DFT results

low-temperature phase manganese bismuth was studied in r²SCAN+rVV10, where its cell volume per atom equals 23.8 Å^3/atom. In the lab, it shows a volume of 24.50 Å³/atom (diffraction). Within r²SCAN+rVV10, GaBrCl2 (Fddd, orthorhombic) is found to have an E_f of -1.19 eV/atom.